Calculated properties

We ran OFR2 on BaAg2Ge2 [I4/mmm, No. 139] and found that its density of states within about 0.2 eV of the Fermi level is 0.367 states/eV per atom.

We ran HISS on VCo2Si3(11-20) surface [R3m, No. 160] (5.6 Å film) (remark: doubtful: it includes the strain energy of another functional's geometry) and found that its surface energy is 2.38 J/m2.

When Co2CuAl2 [R-3m] is calculated with PBEsol+DMFT, the largest lasting moment of a d shell in the paramagnet is 0.494 μB and the largest instantaneous moment of a d shell is 1.486 μB.

Measurements on Ti5Sb3 (Pnma) find a volume of 19.00 Å³/atom (diffraction). When Ti5Sb3 [I4/mcm, No. 140] is calculated with r2SCAN, the volume is 18.7 Å³/atom.

When ZrAg5(1 1 0) surface [P4/mmm, No. 123] (6.2 Å film) is calculated with PBEsol, the calculated band gap is 0.00 eV.

When a neutral O vacancy (VO) in LaY2InO [P4/mmm, No. 123] (30-atom cell, from the pure elements) is calculated with r2SCAN, the defect formation energy is 6.72 eV.

We ran r2SCAN on Mg2NdSi2 [P4/mmm, No. 123] (remark: doubtful: the average over energy may be far from the value at the Fermi level itself, and can even change the other way) and found that its density of states within about 0.4 eV of the Fermi level is 0.820 states/eV per atom.

We ran LDA on Ca2Ag4ZnAl3 [P-4m2, No. 115] and found that its density of states within about 0.4 eV of the Fermi level is 0.507 states/eV per atom.

When In2SnBr2I2 [C2/m, No. 12] is calculated with optB86b-vdW, the calculated smallest direct gap is 1.537 eV.

We ran mBEEF on a Mo-for-Zr substitution (MoZr) (next to 2 In and 10 Zr) in Zr5In [P-62m, No. 189] (1 in 30) (remark: doubtful: it includes the strain energy of another functional's geometry) and found that its substitution energy is 0.92 eV.

When a Cu-for-Fe substitution (CuFe) in TiNbFe4 [F-43m, No. 216] (1 in 16) is calculated with r2SCAN (remark: doubtful), the substitution energy is 0.63 eV.

We ran SevenNet-0 (machine-learned potential) on SrTeF6(0 1 0) surface [C2/m, No. 12] (9.5 Å film) and found that its surface energy is 0.38 J/m2.

We ran PET-OMat-S (machine-learned potential) on Y3PdCu2(1 0 1) surface [P4/mmm, No. 123] (9.8 Å film) and found that its surface energy is 1.10 J/m2.

We ran HSE06 on BaSn2Te3(0 0 1) surface [C2/c, No. 15] (8.7 Å film) and found that its calculated band gap is 1.53 eV.

When Li2NbVSe4(11-20) surface [P-6m2, No. 187] (5.1 Å film) is calculated with HSE06, the calculated smallest direct gap is 0.175 eV.

We ran PBEsol on a neutral Mg vacancy (VMg) (site 3 of 3) in Ca6Mg5Al [C2/m, No. 12] (24-atom cell) and found that its density of states within about 0.4 eV of the Fermi level is 0.776 states/eV per atom.

We ran r2SCAN on a Sn-for-Mg substitution (SnMg) in cubic Mg2Ge (1 in 32) and found that its lattice constant a is 6.393 Å, its mean distance from the doped site to its 4 nearest neighbours is 2.878 Å and its change in volume per atom is 1.254 %.

In experiments on undoped MgTiO3 (geikielite, R-3), the band gap is 3.7 eV. We ran HSE12s on an Ir-for-Ti substitution (IrTi) in geikielite (MgTiO3) (1 in 8) (remark: doubtful) and found that its calculated widest gap near the Fermi level is 2.075 eV.

When a P-for-Se substitution (PSe) (next to 2 Mo and 1 Ta) in TaMoSe4 [Pmma, No. 51] (1 in 16) is calculated with BEEF-vdW, the density of states within about 0.4 eV of the Fermi level is 0.561 states/eV per atom.

When Ca2La3Ir2(1 1 0) surface [C2/m, No. 12] (11.2 Å film) is calculated with vdW-DF2, the work function is 2.01 eV.

When a neutral Yb self-interstitial (Yb_i) in YbPtSb [F-43m, No. 216] (24-atom cell) is calculated with HSE12, the density of states within about 0.4 eV of the Fermi level is 0.573 states/eV per atom.

When V3C(0 1 0) surface [Pnma, No. 62] (9.8 Å film) is calculated with SevenNet-0 (machine-learned potential), the surface energy is 3.07 J/m2.

When In5AlAs4Sb2 [P1, No. 1] is calculated with r2SCAN, the lattice constant a is 4.372 Å, the lattice constant b is 7.185 Å and the lattice constant c is 11.53 Å.

When Zr4TaC4(1 0 0) surface [I4/m, No. 87] (14.5 Å film) is calculated with r2SCAN+SOC, the work function is 3.22 eV.

We ran r2SCAN on a neutral Ag vacancy in Au3Ag [P63/mmc] (24-atom cell) and found that its mean outward shift of the defect site's first shell of neighbours is -0.044 Å and its largest shift of a host atom is 0.052 Å.

When Hf2ZrN [Pnna, No. 52] is calculated with vdW-DF3-opt1, the density of states within about 0.4 eV of the Fermi level is 0.659 states/eV per atom.

When Ta4N5(1 0 0) surface [I4/m, No. 87] (13.6 Å film) is calculated with HSE06 (remark: doubtful: it includes the strain energy of another functional's geometry), the surface energy is 2.28 J/m2.

When the (11-20) surface of TiNb2Ru3 [P-3m1] (6.6 Å film) is calculated with r2SCAN, the work function is 4.57 eV.

We ran r2SCAN on Ag2HgSiSe4(1 0 0) surface [I-42m, No. 121] (11.7 Å film) and found that its ionization energy is 6.08 eV.

When a Bi-for-Se substitution (BiSe) in ordered Mg0.25Cd0.75Se0.5Te0.5 [Amm2, No. 38] (1 in 8) is calculated with r2SCAN+D4, the net spin moment of the cell is 1 μB and the largest spin moment on one atom is 0.303 μB.

We ran r2SCAN on Mo2V3Co [R-3m, No. 166] and found that its density is 8.290 g/cm³, its mean distance to the nearest neighbour is 2.551 Å, its lattice constant a is 4.818 Å, its lattice constant c is 12.07 Å and its mean distance from V to its 6 nearest neighbours is 2.421 Å.

When a Se-for-S substitution (SeS) in rocksalt ScS [Fm-3m, No. 225] (12.5% Se) is calculated with r2SCAN, the density of states within about 0.4 eV of the Fermi level is 0.487 states/eV per atom.